Calculations on Ca3SiH2 [Cmcm, No. 63] with r2SCAN+rVV10 yield a volume of 20.1 Å³/atom.

With r2SCAN meta-GGA, we obtain for KLi2Bi [Fm-3m, No. 225] a volume of 24.7 Å³/atom.

Calculations on (PCl4)(ICl2) [P-42_1m, No. 113] with r2SCAN+rVV10 yield a volume of 30.0 Å³/atom.

Calculations on SmRu3B2 [P6/mmm] with DFT (PBE) yield a volume of 13.4 Å³/atom. Experimentally, SmRu3B2 (P6/mmm) has a volume of 13.26 Å³/atom (diffraction).

Calculations on KSr3NbO6 [R-3c] with r2SCAN meta-GGA yield a volume of 15.3 Å³/atom.

With r2SCAN+rVV10, we obtain for RhTe6I3 [R-3c, No. 167] a volume of 34.4 Å³/atom.

Calculations on Sb2OS2 [Pccn] with r2SCAN+D4 yield a volume of 24.8 Å³/atom. Experiment gives Sb2OS2 (P-1) a volume of 21.36 Å³/atom (diffraction).

Calculations on EuCoIrAs2 [I-4m2, No. 119] with r2SCAN meta-GGA yield a volume of 18.6 Å³/atom.

With r2SCAN meta-GGA, we obtain for ordered Cs0.5K1.5PdH2 [P4/mmm, No. 123] a volume of 22.5 Å³/atom.

With r2SCAN meta-GGA, we obtain for Na5N8 [I4/mmm, No. 139] a volume of 14.1 Å³/atom.

With r2SCAN meta-GGA, we obtain for LiCa2In [Fm-3m] a volume of 28.8 Å³/atom.

With r2SCAN+rVV10, we obtain for Ba2BiCrO6 [Fm-3m, No. 225] a volume of 13.7 Å³/atom.

With r2SCAN meta-GGA, we obtain for BaCo3O6 [Cmcm, No. 63] a volume of 12.6 Å³/atom.

With r2SCAN meta-GGA, we obtain for Au3Sb [Pm-3m, No. 221] a volume of 19.4 Å³/atom.

Calculations on MgVO2 [P-3m1, No. 164] with r2SCAN+rVV10 yield a volume of 9.5 Å³/atom.

Calculations on Mn2TeO6 [Pmn2_1, No. 31] with DFT (PBE) yield a volume of 12.7 Å³/atom.

Calculations on CsFeWO5 [P3_1, No. 144] with r2SCAN+rVV10 yield a volume of 19.3 Å³/atom.

With DFT (PBE), we obtain for HoPdSi [Pnma, No. 62] a volume of 18.7 Å³/atom.

Calculations on β-BiI with r2SCAN+D4 yield a volume of 41.4 Å³/atom. Measurements on it find a volume of 39.78 Å³/atom (diffraction).

With r2SCAN+U, we obtain for K3Mg2Ti2F13 [Immm] a volume of 14.4 Å³/atom.

With r2SCAN meta-GGA, we obtain for Ba2CuWO6 [I4/mmm, No. 139] a volume of 13.5 Å³/atom. In the lab, Ba2CuWO6 (I4/m) shows a volume of 13.37 Å³/atom (diffraction).

Calculations on TlFeO2 [R-3c, No. 167] with r2SCAN+rVV10 yield a volume of 15.6 Å³/atom.

Calculations on Mg2Zr7Pt [P4/mmm, No. 123] with r2SCAN meta-GGA yield a volume of 22.2 Å³/atom.

Calculations on Ca3Sc5N7 [R3m, No. 160] with r2SCAN meta-GGA yield a volume of 13.5 Å³/atom.

With r2SCAN meta-GGA, we obtain for NaCoSnO4 [P4_122, No. 91] a volume of 11.6 Å³/atom.

With HSE06 hybrid DFT, we obtain for NaBaPtH5 [Pmmm, No. 47] a volume of 14.7 Å³/atom.

Calculations on MnCr2Te2Se2 [R3m, No. 160] with r2SCAN meta-GGA yield a volume of 24.4 Å³/atom.

With r2SCAN meta-GGA, we obtain for EuGeSi [P-3m1, No. 164] a volume of 22.3 Å³/atom.

With HSE06 hybrid DFT, we obtain for Na2PtF4 [P4/mmm, No. 123] a volume of 14.7 Å³/atom.

Calculations on NaHg [Cmcm, No. 63] with r2SCAN meta-GGA yield a volume of 25.1 Å³/atom. As measured, it has a volume of 25.26 Å³/atom (diffraction).

With r2SCANh, we obtain for Sr2TiSnO6 [I4/m] a volume of 12.5 Å³/atom.

With DFT (PBE), we obtain for SrPt2 [P6/mmm, No. 191] a volume of 24.2 Å³/atom.